Calculated properties

DFT-r2SCAN gives CaFeO(AsO4) in #15 a volume per atom of 12.1 Å³/atom.
DFT-r2SCAN gives LuCuMgTe3 in R3m a volume per atom of 27.5 Å³/atom.
r²SCAN+U gives NiRhF7 (nickel rhodium fluoride) in #2 a volume per atom of 14.6 Å³/atom.
DFT-r2SCAN gives Rb2NiP2 in Pnma a volume per atom of 27.7 Å³/atom.
DFT-r2SCAN gives SiF4 in I-43m a volume per atom of 15.5 Å³/atom. When it is measured, the volume is 15.83 Å³/atom (diffraction).
DFT-PBE gives W2OsB (tungsten osmium boride) in #19 a volume per atom of 13.0 Å³/atom.
DFT-PBE predicts that Zr4GeTe2 in #140 has a volume per atom of 22.8 Å³/atom.
r²SCAN+U gives TiF3 in I41/a a volume per atom of 18.9 Å³/atom. When TiF3 (R-3c) is measured, the volume is 14.53 Å³/atom (diffraction).
vdW-DF-cx gives ZrTiSe4S2 in Pm a volume per atom of 21.0 Å³/atom.
DFT-r2SCAN predicts that Mg2NiSn in P63/mmc has a volume per atom of 18.1 Å³/atom.
DFT-r2SCAN gives Rb3HfF7 (rubidium hafnium fluoride) in #127 a volume per atom of 18.8 Å³/atom.
DFT-r2SCAN gives Li4Mn3O8 (lithium manganese oxide) in #22 a volume per atom of 8.5 Å³/atom.